First-principles data

When Mg2SbAsTe4Br2 (space group Cm) is calculated with HSE06 hybrid DFT, the formation enthalpy is -0.68 eV atom⁻¹.
We ran WC on NbNiSi (niobium nickel silicide) (space group Pnma, No. 62) (remark: doubtful: it includes the strain energy of another functional's geometry) and found that its formation enthalpy is -0.78 eV atom⁻¹.
When a Sb dopant on a Te site (Sb_Te) (site 3 of 4) in Mg₃Zn₅Se₄Te₄ (space group Pm, No. 6) (1 in every 8 substituted) is calculated with DFT (PBEsol) (remark: doubtful), the ΔE_sub is 1.67 eV.
When BaCuCrTe₃ (barium copper chromium telluride) (space group P2₁/m, No. 11) is calculated with MACE-MPA-0 (machine-learned potential), the K0 is 34 GPa.
We ran DFT-LDA on the (001) facet of Co-Ni compound CoNi₂ (space group Immm, No. 71) (14.7 Å thick) and found that its DOS within ~0.2 eV of EF is 1.111 states/eV per atom, its spin polarisation in the vicinity of the Fermi level is -68.98 % and its max. atomic spin moment ms is 1.650 μB.
We ran HSE06 hybrid DFT on Ti substituting for V in Zn3V2O8 (space group Cmce) (1 in 4) (remark: doubtful: a hybrid seldom loses a moment, so this one has probably kept a false state from its start) and found that its calculated maximum bandgap in the neighbourhood of the Fermi energy is 3.861 eV, its calculated ε(lowest unoccupied) − ε(highest occupied) is 0.000 eV, its net spin magnetization integrated over the cell is 0.001 μB and its max. atomic spin moment ms is 0.137 μB. Experiment gives undoped Zn3V2O8 (Cmce) a band gap of 2.96 eV (powder, UV-vis absorption edge with integrating sphere).
We ran r2SCAN+D3(BJ)-ATM on the (0001) surface of TaRu3 (space group P63/mmc) (6.5 Å film) and found that its E_surf is 2.76 J/m^2.
When neutral Bi on the Sb site (Bi_Sb) in Ge₂BiSbSe₅ (space group Cm, No. 8) (supercell size: 36 atoms) is calculated with r2SCAN meta-GGA, the average outward movement of the atoms coordinating the defect site is 0.038 angstrom and the maximum host-atom displacement Δr_max is 0.065 angstrom.
When an atomically thin sheet of TaFeTe₂ (tantalum iron telluride) (space group P3m1, No. 156) (3 layers thick) is calculated with TASK, the magnetic moment is 0.25 μ_B/atom.
We ran r2SCAN meta-GGA on the (11-20) facet of La-Pt-Cu-Ga compound LaPt₄CuGa₂ (space group R-3m, No. 166) (6.4 Å thick) and found that its E_surf is 1.36 J/m^2.
When MgCdIr₂Rh₂Al₂ (space group P-4m2, No. 115) is calculated with PET-OMat-S (machine-learned potential), the volume per atom is 14.8 A^3/atom.
When PbHf2ZrO7 (space group P21/m) is calculated with SevenNet-l3i5+D3(BJ) (machine-learned potential), the enthalpy of mixing ΔH_mix from the P21/m end members PbZr₃O₇ and PbHf₃O₇ is -1.697 meV per atom.